{"compound": "MgVF6", "space_group": "C2/m, no. 12", "system": "+1% equibiaxial strain in (100)", "method": "MACE-MPA-0+D3(BJ) (machine-learned potential)", "V/N [Å³/atom]": 15}
{"compound": "LiHfRh4Zn2", "space_group": "P4/mmm, no. 123", "method": "PET-MAD-S 1.6 (machine-learned potential)", "lowest optical-branch frequency at the BZ center (negative for an imaginary mode) [1/cm]": 86.11}
{"compound": "BaTiS4", "space_group": "C2/c, no. 15", "system": "+2% equibiaxial strain in (100)", "method": "r2SCAN", "remark": "doubtful", "average electron effective mass [mₑ]": 2.84}
{"compound": "Ir4Pt6Ni2CuAu3", "space_group": "P1, no. 1", "system": "at a pressure of 6 GPa", "method": "HSE06", "theoretical bandgap energy [eV]": 0.0}
{"compound": "RbCuC2", "space_group": "P42/mmc, no. 131", "method": "HSE06", "formation energy per atom [eV atom⁻¹]": 0.2}
{"compound": "SnGe9Si2", "space_group": "P-4m2, no. 115", "method": "PET-OMAD-S (machine-learned potential)", "formation energy per atom [eV atom⁻¹]": 0.0}
{"compound": "CaClI", "space_group": "C2/m", "method": "rev-vdW-DF2", "remark": "doubtful", "direction-averaged hole mass mh (harmonic mean) [mₑ]": 1.014}
{"compound": "NaLiBa2Nb4O12", "space_group": "I4/mmm, no. 139", "method": "r2SCAN", "density of states within about 0.4 eV of the Fermi energy [states/eV per atom]": 0.179}
{"compound": "In2AlSb3", "space_group": "Imm2, no. 44", "method": "r2SCAN", "direction-averaged hole mass mh (harmonic mean) [mₑ]": 0.098}
{"compound": "Cu2MnGeS4", "space_group": "I-42m", "system": "+2% biaxial strain in the (001) plane", "method": "r2SCAN", "optical absorption threshold at 10 per micron [eV]": 1.925, "reflectance R at λ = 589 nm [%]": 28.55, "n at 589 nm": 3.157, "extinction coefficient k at 589 nm": 0.626, "n at 193 nm": 2.178, "extinction coefficient k at 193 nm": 1.537}
{"compound": "Li2PbNb2O7", "space_group": "I4/mmm, no. 139", "method": "GW (G₀W₀@r2SCAN)", "theoretical minimum direct band gap [eV]": 3.514}
{"compound": "CeFeGa2", "space_group": "Cmcm", "method": "PBEsol", "lowest optical-branch frequency at the BZ center (negative for an imaginary mode) [1/cm]": 55.19}
{"compound": "RbKH2S2O6", "space_group": "P1, no. 1", "system": "uniaxial strain ε = +1.5% along [001]", "method": "mBEEF", "theoretical minimum direct band gap [eV]": 5.632}
{"compound": "Sn3Br4I2", "space_group": "P-3m1, no. 164", "system": "+2% equibiaxial strain in (0001)", "method": "r2SCAN+rVV10", "length of lattice vector a [angstrom]": 4.473, "c [angstrom]": 19.05, "volumetric mass density [g/cm³]": 4.676, "mean nearest-neighbor separation [angstrom]": 3.052, "minimum first-shell distance around Br [angstrom]": 3.006, "longest Br–X distance (X = first-shell neighbor) [angstrom]": 3.017}
{"compound": "V10CuAu", "space_group": "C2/m, no. 12", "system": "[010]–[100] shear strain: +3%", "method": "r2SCAN", "density of states within about 0.4 eV of the Fermi energy [states/eV per atom]": 1.019, "strain energy [meV per atom]": 2.471, "shear stress [GPa]": 1.986}
{"compound": "caesium hexafluoroaluminate (Cs3AlF6)", "space_group": "I4/m, no. 87", "method": "PBEsol", "remark": "doubtful", "direction-averaged hole mass mh (harmonic mean) [mₑ]": 6.045}
{"compound": "La2Cu2AlGa5", "space_group": "Amm2, no. 38", "system": "uniaxial strain ε = -1.2% along [001]", "method": "r2SCAN", "density of states within about 0.2 eV of the Fermi energy [states/eV per atom]": 0.349, "strain energy [meV per atom]": 0.875, "applied uniaxial stress (σ > 0 for tension) [GPa]": -1.160}
{"compound": "Mo2NiCuAl6", "space_group": "Amm2, no. 38", "method": "PET-OMat-S (machine-learned potential)", "compression modulus [GPa]": 130}
{"compound": "Ge2Te2Se", "space_group": "Cmc21, no. 36", "method": "r2SCAN", "density of states within about 0.2 eV of the Fermi energy [states/eV per atom]": 0.511}
{"compound": "KTl2TaSe4", "space_group": "I-42m, no. 121", "method": "r2SCAN", "formation energy per atom [eV atom⁻¹]": -0.9}
{"compound": "MnCo2Cu4Pt", "space_group": "Fmm2", "method": "r2SCAN", "density of states within about 0.2 eV of the Fermi energy [states/eV per atom]": 0.499, "DOS spin polarization near EF [%]": -38.22, "largest atomic spin magnetic moment [μ_B]": 3.875}
{"compound": "YSc2In2N5", "space_group": "R3m", "method": "SevenNet-0 (machine-learned potential)", "V/N [Å³/atom]": 13}
{"compound": "Ir8Te5S7", "space_group": "P1, no. 1", "method": "M11-L", "median optical transition energy [eV]": 3.695}
{"compound": "Ce3Ni2B2N3", "space_group": "I4/mmm, no. 139", "system": "ε_biax = +1% in the (001) plane, all other strains zero", "method": "SOGGA11", "density of states within about 0.2 eV of the Fermi energy [states/eV per atom]": 1.149}
{"compound": "C6H8N2O2", "space_group": "P21/c, no. 14", "system": "at a pressure of 8 GPa", "method": "r2SCAN+D3(BJ)", "length of lattice vector a [angstrom]": 3.459, "cell length b [angstrom]": 8.450, "c [angstrom]": 8.310, "volumetric mass density [g/cm³]": 1.937, "mean nearest-neighbor separation [angstrom]": 1.157, "longest N–X distance (X = first-shell neighbor) [angstrom]": 1.359, "experimental value": "C6H8N2O2 (P21/c): a = 3.997, b = 8.918, c = 8.925 Å (single crystal, 173 K, single-crystal X-ray diffraction, on the paper's own axes)"}
{"compound": "W2Nb2C3", "space_group": "C2/m, no. 12", "method": "MACE-MPA-0 (machine-learned potential)", "remark": "without LO-TO splitting", "highest optical phonon frequency at Γ [1/cm]": 597}
{"compound": "Tl2TeCl4Br2", "space_group": "I4/mmm, no. 139", "method": "LDA", "remark": "without LO-TO splitting", "highest optical phonon frequency at Γ [1/cm]": 293}
{"compound": "PbBi2S4", "space_group": "Cmcm", "method": "PBE0", "optical absorption threshold at 10 per micron [eV]": 2.650, "reflectance R at λ = 589 nm [%]": 35.03, "n at 589 nm": 3.900, "n at 193 nm": 1.235, "extinction coefficient k at 193 nm": 2.286}
{"compound": "Na2BeSnP2", "space_group": "P3m1", "system": "on the lattice of Na2BeGeP2", "method": "N12", "elastic stiffness c33 [GPa]": 79.79, "elastic stiffness c44 [GPa]": 10.90, "Poisson's ratio (Hill)": 0.295, "speed of sound (longitudinal, polycrystalline) [km/s]": 5.276, "shear sound speed (polycrystalline) [km/s]": 2.842, "θD from the mean sound velocity [K]": 354.0}
{"compound": "Be2HgZnSeTe3", "space_group": "Pmm2, no. 25", "method": "LDA", "V/N [Å³/atom]": 24}
{"compound": "tetrafluoroethene (C2F4)", "space_group": "P21/c, no. 14", "method": "rev-vdW-DF2", "V/N [Å³/atom]": 12}
{"compound": "Cs3O4F", "space_group": "I4/mmm, no. 139", "method": "PBEsol", "formation energy per atom [eV atom⁻¹]": -1.3}